Simulation summary

HSE06 run on WFeSi in F-43m, No. 216 finished: calculated energy gap = 0.59 eV
r²SCAN run on Na5(CN2)2(N3) in I4/mmm, No. 139 finished: magnetic moment = 0.00 Bohr magnetons per atom
r²SCAN run on Ba2S3 in I41md, No. 109 finished: magnetic moment = 0.00 Bohr magnetons per atom
r²SCAN run on YAlSi in P63/mmc, No. 194 finished: heat of formation = -0.64 eV per atom
r²SCAN run on Fe4ZnB4 in Immm, No. 71 finished: ρ = 7.03 g/cm^3, energy relative to the most stable decomposition products = 36 meV/atom, atomisation energy per atom = 5.19 eV per atom, electronic density of states at the Fermi level N(E_F) = 0.31 per eV per atom
r²SCAN run on 1T'-TaTe2 in C2/m finished: average volume per atom = 27.8 A^3/atom; vs observed: volume = 26.32 Å³/atom (diffraction)
r²SCAN+rVV10 run on Na3O in P-3m1, No. 164 finished: minimum ħω_p over polarizations = 0.86 eV, flat-surface absorptance averaged over the solar spectrum = 53 %, quasi-static Q_LSPR (−ε_1/ε_2) at 633 nm = 0.00, R at 633 nm = 38 %, visible light transmittance of a film 10 nm thick = 55 %, reflectance contrast between polarisations at 633 nm = 2 points
r²SCAN run on BiTaO4 in C2221 finished: average volume per atom = 18.1 A^3/atom; vs observed: BiTaO4 (Pnna): volume = 13.72 Å³/atom (diffraction)
r²SCAN run on Sr2AlSn5 in P4/mmm, No. 123 finished: average volume per atom = 27.5 A^3/atom
r²SCAN run on Cs3H(SH)2 in C2 finished: magnetic moment = 0.00 Bohr magnetons per atom
r²SCAN run on In3AlSe5S in Pm, No. 6 finished: heat of formation = -0.77 eV per atom
derived from a calculation of effective masses (r²SCAN on HSE06+D3's structure, without spin-orbit coupling) run on InOCl in Pmmn, No. 59 finished: average in-plane electron effective mass (r2SCAN) = 0.32 m₀